Simulation summary

Compound, Symmetry, Case, Method, Volume per atom [Å^3/atom], measured
TaRhCoZn, No. 119, at 20 GPa, HSE06, 12.6, -
Ca6SnS8, No. 225, -, SCAN, 24.1, -
Ga4AlPAs4, No. 160, -1.5% biaxial strain in the (0001) plane, HSE06, 21.9, -
PdPtGe, No. 129, -, MS-PBEl, 15.6, -
Tl2Au2Se3S, No. 38, +2.4% uniaxial strain along [010], PBEsol, 25.8, -
Cd5ZnSSe5, No. 146, -0.5% biaxial strain in the (0001) plane, Stillinger-Weber (force field), 26.1, -
thallium(I) telluride (Tl2Te), No. 164, -, HSE06, 37.7, "Tl2Te (C2/c): volume 32.68 Å³/atom (293 K, diffraction)"
InSe2, C2/m, -, PET-OMat-S+D3(BJ) (machine-learned potential), 25.7, -
MnRu2Sb, Fm-3m, -, SevenNet-l3i5 (machine-learned potential), 15.2, -
InTe, R-3m, -1.6% biaxial strain in the (0001) plane, r2SCAN+D3(BJ), 35.3, unstrained InTe (Fm-3m): volume 29.22 Å³/atom (diffraction)
MgIn2Se2Te2, No. 5, -, MACE-MPA-0 (machine-learned potential), 33.4, -
Ta6Te3S, Amm2, -, rVV10, 22.4, -
NaFePb2O6, No. 146, -, HSE06, 13.3, -
Y2Sc3N5, No. 12, -, PET-MAD-S 1.6 (machine-learned potential), 12.7, -
Ti4RhPd, No. 123, -2% biaxial strain in the (001) plane, HSE06, 15.4, -
PdSn2, No. 225, -, r2SCAN, 22.7, PdSn2 (I41/acd): volume 21.37 Å³/atom (diffraction)
BaFe2PAs, No. 107, -1.5% uniaxial strain along [100], MS-PBEl, 18.5, -
Y2AuGe, Amm2, -, r2SCAN, 23.8, -
β-Co2As2O7, C2/m, at 5 GPa, PBEsol, 11.2, "Co2As2O7 (P-1) at ambient pressure: volume 11.81 Å³/atom (295 K, diffraction)"
Pb2Ge3Si3, Pm, -, r2SCAN+SOC, 25.4, -
RhPtAl2, No. 123, -, LDA, 13.5, -
Zr4FeNi, P4/mmm, -, r2SCAN, 18.5, -
Mo4Pt, No. 166, -, r2SCAN+SOC, 15.6, -
SrB2PtO6, No. 148, -, PBEsol, 11.4, -
CaPt2P4, No. 139, -, HSE06, 18.7, -
TiSeTe, No. 164, -, optB88-vdW, 24.6, -
Ca2La2Zn, No. 63, -, vdW-DF3-opt1, 31.7, -
Sc2CH2, No. 164, +1% biaxial strain in the (0001) plane, r2SCAN, 10.9, -
Hf2MoPd, No. 225, -, r2SCAN, 17.8, -
LaSbS2F2, No. 31, -, HSE06+D3(BJ), 18.3, -
RbNa2F3, No. 71, -, SCAN+rVV10, 15.5, -
MoRh2Al3, No. 123, -, optPBE-vdW, 14.2, -